cubic lithium zinc phosphide (LiZnP) (space group No. 216), uniaxial strain ∥ [001]: -0.5% by LDA → volume 14.7 Å³ per atom [expt.: unstrained LiZnP (F-43m): volume 16.08 Å³/atom (diffraction)]
trigonal Fe8MoW3 (space group No. 156), +2% biaxial strain parallel to (10-10), zero out-of-plane strain by EAM (force field) → energy relative to the unstrained cell 17.25 meV/atom, mean in-plane stress, positive in tension 10.43 GPa
trigonal Nb5Ta3N8 (space group No. 156), (0001) in-plane biaxial strain of -0.8% by r2SCAN → calculated band gap 0.00 eV
monoclinic TaLa2SbO8 (space group No. 8), (010) in-plane biaxial strain of +2% by PBEsol → energy relative to the unstrained cell 7.243 meV/atom, mean in-plane stress, positive in tension 4.202 GPa